First-principles data

Li2HgHF6 in No. 12, neutral Li vacancy defect, 30-atom cell, from the pure elements
functional: vdW-DF2
remark: doubtful: it includes the strain energy of another functional's geometry
E_form: 7.04 eV

MnNi3 in No. 139
functional: MS1
remark: not the ground state
N(E) within ~0.4 eV of EF: 0.836 states/eV per atom
spin polarisation in the vicinity of the Fermi level: -41.59 %
maximum site-projected spin moment: 3.550 μB
experimental value: MnNi3 (Pm-3m): ordered moment = 3.5 μB (for Mn, neutron diffraction)

Y8Ir6CuAu in No. 139
functional: r2SCAN
volume per atom: 20.5 Å^3/atom

bcc elemental chromium
functional: r2SCAN+SOC
N(E) within ~0.4 eV of EF: 0.669 states/eV per atom

NbIr7 in No. 225, neutral Nb vacancy defect, 32-atom cell, Nb-rich
functional: PET-OMAD-S (machine-learned potential)
E_form: 2.85 eV

Cr8Ru5, (10-11)-oriented film, about 8 Å thick, with Ta for the outermost Cr
functional: OFR2
N(E) within ~0.2 eV of EF: 1.220 states/eV per atom

InGa3Al2P6 in No. 5, neutral In interstitial, 36-atom cell, from the pure elements
functional: HSE06
remark: doubtful: it includes the strain energy of another functional's geometry
E_form: 4.67 eV

Ti2Ru(010) surface in No. 63, 19.8 Å film
functional: PBEsol
theoretical Eg: 0.00 eV